DFT results

Crystal	Space group	Case	Theory	Remark	Result	experimental value
monoclinic Ni2Pt2SiGe3	Pm, no. 6	-	GGA-PBE	-	shortest distance from Si to its first shell of neighbours 2.341 Å; longest distance from Si to its first shell of neighbours 2.927 Å	-
B27-TiB	-	biaxially strained by -0.8% in the (001) plane	GGA-PBEsol	-	longest distance from Ti to its first shell of neighbours 2.532 Å; strain normal to the (001) plane 0.327 %	-
InBi	F-43m	-	r²SCAN	-	volume 38.6 Å³/atom	InBi (P4/nmm): volume 29.88 Å³/atom (diffraction)
monoclinic ZnHgMgTe3	Pm, no. 6	-	PBEsol+D3	doubtful: it includes the strain energy of another functional's geometry	energy relative to the P3m1 order with 33% unlike pairs 3.398 meV/atom	-
Sn2Ge3Se3Te2	R3m	-	HSE	doubtful: the step to a band edge, which was taken from another method's bands, may not hold here	computed band gap 0.29 eV	-
trigonal HgCd3S4	P3m1, no. 156	uniaxially strained by -2% along [11-20]	GGA-PBEsol	-	mean electron mass 0.07 m_e	-
cubic TiGd3C	Pm-3m, no. 221	-	GGA-PBE	-	computed band gap 0.00 eV	-
NaAu2	Fd-3m	at 10 GPa	GGA-PBE	-	volume 18.9 Å³/atom	NaAu2 (Fd-3m) at ambient pressure: volume 20.16 Å³/atom (diffraction)
CuRuRhNi	F-43m	-	PET-OMat-S (machine-learned potential)	-	energy of formation 0.31 eV/atom	-
cubic PbIn2	Fm-3m, no. 225	constrained to the Mg2Pb lattice	GGA-PBEsol	-	mean distance to the nearest neighbour 2.956 Å; mean distance from the In site to its 4 nearest neighbours 2.956 Å	-
monoclinic Ti2NbHfO8	Cm, no. 8	-	SevenNet-l3i5 (machine-learned potential)	-	bulk modulus 168 GPa	-
rhombohedral GaPb	R-3m, no. 166	-	PET-MAD-S 1.6 (machine-learned potential)	-	volume 26.2 Å³/atom	-
GaP	-	two-dimensional structure, constrained to the GaAs lattice	HSE	-	electron affinity 4.84 eV	-
α-Li2O	-	biaxially strained by -1.6% in the (111) plane	r²SCAN	-	computed band gap 5.72 eV	unstrained Li2O (Fm-3m): band gap 8.0 eV
monoclinic PtMoTi2Si4	Pm, no. 6	-	r²SCAN	-	density of states within about 0.2 eV of the Fermi level 0.388 states/eV per atom	-
rhombohedral AlIn5N6	R3, no. 146	-	GGA-PBE	-	volume 14.9 Å³/atom	-
monoclinic ZrO2	-	biaxially strained by -4.5% in the (001) plane	PET-MAD-S 1.6+D3(BJ) (machine-learned potential)	-	volume 11.2 Å³/atom	unstrained ZrO2 (P21/c): volume 11.88 Å³/atom (diffraction)
orthorhombic NbInO4	Imm2, no. 44	-	GGA-PBE	-	energy of formation -2.20 eV/atom	-
tetragonal Al2GaAs3	I-4m2, no. 119	biaxially strained by +1% in the (001) plane	MACE-MPA-0 (machine-learned potential)	-	volume 23.7 Å³/atom	-
rhombohedral ScLaO3	R-3c, no. 167	constrained to the LaAlO3 lattice	HSE	-	computed smallest direct gap 6.221 eV	unstrained ScLaO3 (Pnma): band gap 6.0 eV (onset of optical conductivity)
K2AgFeF6	Fm-3m	-	SCAN	doubtful: it includes the strain energy of another functional's geometry	energy of formation -2.54 eV/atom	-
sulvanite-type TaCu3Se4	P-43m, no. 215	uniaxially strained by +2.4% along [111]	r²SCAN	-	volume 23.0 Å³/atom	-
monoclinic BaCsSb4	Pm, no. 6	biaxially strained by +0.5% in the (100) plane	revPBE+D3(BJ)	-	density of states within about 0.2 eV of the Fermi level 0.289 states/eV per atom; energy relative to the unstrained cell 0.234 meV/atom; mean in-plane stress, positive in tension 0.165 GPa	-
trigonal Cd6Se5Te	P3m1, no. 156	-	GGA-PBEsol	-	elastic constant C44 11.89 GPa; Poisson's ratio (Hill average) 0.382; longitudinal speed of sound in a polycrystal 3.409 km/s; transverse speed of sound in a polycrystal 1.490 km/s; elastic Debye temperature 162.9 K	-